{"compound": "HfSnGe2O8", "space_group": "I-4", "method": "r2SCAN meta-GGA", "calculated largest gap near E_F [eV]": 2.781, "calculated energy of the lowest unoccupied state relative to the highest occupied state [eV]": 2.781}
{"compound": "MgZnO2", "space_group": "R3m", "system": "(11-20) surface, 4.9 Å film", "method": "rigid-ion Morse (force field)", "specific surface energy [J/m²]": 1.29}
{"compound": "tetragonal GaAl2P3", "space_group": "I-4m2, No. 119", "method": "DFT-LDA", "remark": "doubtful: it includes the strain energy of another functional's geometry", "formation energy [eV atom⁻¹]": -0.53}
{"compound": "hexagonal Ni4InSb(11-20) surface", "space_group": "P-6m2, No. 187", "system": "t_film = 6.4 Å", "method": "DFT (PBE)", "average nearest-neighbor distance ⟨d_NN⟩ [Å]": 2.558, "distance between the top and bottom atomic planes of the slab [Å]": 4.929, "minimum nearest-neighbour distance [Å]": 2.512}
{"compound": "Sc2AlN3", "space_group": "I4/mmm", "system": "(001) surface, 13.0 Å film", "method": "DFT (PBEsol)", "remark": "doubtful: the gap is so narrow that the bands may be crossed or inverted", "calculated VBM–CBM gap [eV]": 0.02}
{"compound": "orthorhombic GaAl2P2N(100) surface", "space_group": "Imm2, No. 44", "system": "t_film = 9.0 Å", "method": "AM05", "VBM depth below vacuum [eV]": 5.01}
{"compound": "orthorhombic CaGe(001) surface", "space_group": "Cmcm, No. 63", "system": "t_film = 11.8 Å", "method": "DFT-LDA", "E_vac − E_F [eV]": 3.69}
{"compound": "InGaSe2", "space_group": "R3m", "system": "sheet, 2 layers", "method": "r2SCAN+D3(BJ)", "calculated VBM–CBM gap [eV]": 1.40}
{"compound": "Sc2O3", "space_group": "C2/m", "method": "MACE-MPA-0 (machine-learned potential)", "V/N [A^3/atom]": 12.4, "experimental value": "Sc2O3 (Ia-3): volume 11.96 Å³/atom (diffraction)"}
{"compound": "Pd2InSb", "system": "(100) surface slab, thickness: approx. 8 Å, indexing: ordered cell, substitution: Al for outermost In", "method": "DFT (PBE)", "E_vac − E_F [eV]": 4.59}
{"compound": "Al3InSb3As", "space_group": "R3m", "method": "MACE-MPA-0 (machine-learned potential)", "polycrystalline longitudinal sound velocity [km s⁻¹]": 4.306, "speed of sound (shear waves, polycrystal) [km s⁻¹]": 2.304, "Debye temperature from elastic constants [K]": 247.8}
{"compound": "tetragonal LaAlO3", "space_group": "I4/mcm, No. 140", "method": "PET-OMAD-S (machine-learned potential)", "V/N [A^3/atom]": 11.0, "experimental value": "LaAlO3 (Pm-3m): volume 11.11 Å³/atom (diffraction)"}
{"compound": "BaCaLiMgZn2", "space_group": "Pm", "method": "WC", "remark": "doubtful: it includes the strain energy of another functional's geometry", "energy of mixing ΔE_mix (reference states: BaCaMg2Zn2 and BaCaLi2Zn2, both in space group Amm2) [meV per atom]": -3.000}
{"compound": "trigonal GaAlNP(11-20) surface", "space_group": "P3m1, No. 156", "system": "t_film = 5.3 Å", "method": "PBEsol+D3", "VBM depth below vacuum [eV]": 5.44}
{"compound": "CaCl2", "system": "(001) surface slab, slab thickness of about 10 Å", "method": "DFT (PBEsol)", "VBM depth below vacuum [eV]": 6.78}
{"compound": "monoclinic YSc2AlN4", "space_group": "P2/m, No. 10", "method": "MACE-MPA-0 (machine-learned potential)", "Debye temperature from elastic constants [K]": 757.0}
{"compound": "beta-InSe", "space_group": "P63/mmc", "system": "sheet, 3 layers", "method": "HSE06@PBE", "calculated smallest valence-to-conduction band gap at the same k-point [eV]": 1.431, "experimental value": "InSe (P63/mmc): band gap 1.34 eV (as the energy of the lowest free exciton, at 17 K, by optical absorption, on a single crystal)"}
{"compound": "orthorhombic ordered Ge0.5Si0.5O2(010) surface", "space_group": "Cmmm, No. 65", "system": "t_film = 6.1 Å", "method": "HSE06@PBE", "EA [eV]": 4.97}
{"compound": "Heusler TiRu2Al(110) surface", "space_group": "Fm-3m, No. 225", "system": "t_film = 4.3 Å", "method": "r2SCAN meta-GGA", "near-Fermi-level density of states (DOS, window half-width ≈ 0.2 eV) [states/eV per atom]": 1.006}
{"compound": "In2SeS", "space_group": "Cm", "system": "sheet, 2 layers", "method": "HSE06@PBE", "calculated smallest valence-to-conduction band gap at the same k-point [eV]": 1.896}
{"compound": "rhombohedral ordered InAl0.5Ga0.5O3", "space_group": "R3, No. 146", "method": "DFT-LDA", "calculated VBM–CBM gap [eV]": 1.77}
{"compound": "MgFeF4", "space_group": "Cmmm", "system": "(100) surface, 13.3 Å film", "method": "DFT-LDA", "magnetization M [μB per atom]": 0.67}
{"compound": "rhombohedral NaYS2(11-20) surface", "space_group": "R-3m, No. 166", "system": "t_film = 4.0 Å", "method": "HSE06@PBE", "calculated smallest valence-to-conduction band gap at the same k-point [eV]": 4.161}
{"compound": "cubic CaSO4(110) surface", "space_group": "F-43m, No. 216", "system": "t_film = 9.0 Å", "method": "DFT (PBEsol)", "EA [eV]": 2.44}